MoTe2 [P21/m], sheet, 2 layers; PBE+D3(BJ); work function Φ 4.4 eV; vs measured: MoTe2 (1T' (monoclinic), P21/m): work function 4.5 eV (film, UPS)
trigonal BiAlS3 [#156], sheet, 1-layer; DFT-LDA (remark: doubtful); IP 5.0 eV
tetragonal MgZnO2 [#115], La substitutional on Mg, doped at 1 in 8, biaxially strained by +2% in the (001) plane; DFT (PBE); lattice parameter a 3.350 Å; unit-cell edge length c 4.587 Å; average nearest-neighbor distance at the 4-coordinate dopant site 2.276 Å; relative change in mean atomic volume 4.100 %
monoclinic HfZrS4 [#12], sheet, 1-layer; PBE+D3(BJ); mean nearest-neighbour (NN) spacing 2.546 Å; thickness between the outermost atoms 2.933 Å; lattice parameter a 3.632 Å; b lattice parameter 12.56 Å
monoclinic SnSiGe2 [#6], Co substitutional on Si (site 1 of 3), 1/6 substitution; MACE-MPA-0 (machine-learned potential); ΔE_sub 1.0 eV
trigonal CsRbCl2 (10-10) [#164], 16.0 Å thick film; PW91; IP 6.3 eV
orthorhombic Sn2Si9Ge [#42]; r2SCAN meta-GGA; atomic volume 24 Å³/atom
rhombohedral boron nitride, sheet, 3-layer; HSE06 hybrid DFT (remark: doubtful); IP 6.4 eV
arsenopyrite (iron arsenic sulfide), (001) face, 7.9 Å thick film; DFT (PBE) (remark: doubtful); work function Φ 4.6 eV
tetragonal BaSrAl7Ge [#99], neutral O interstitial, pure-element reservoirs, 30-atom supercell; MACE-MPA-0 (machine-learned potential); E_f -4.5 eV
tetragonal HfTaC2 [#123]; DFT (PBEsol); lattice parameter a 3.198 Å; unit-cell edge length c 4.501 Å; calculated density 13.83 g cm⁻³; mean nearest-neighbour (NN) spacing 2.251 Å; minimum interatomic distance 2.251 Å; vs measured: Ta0.5Hf0.5C (alloy, rock salt, Fm-3m): density 13.6 g/cm³ (X-ray diffraction)
orthorhombic SnSiO4 (010) [#65], 6.4 Å thick film; DFT (PBE); calculated bandgap energy 1.7 eV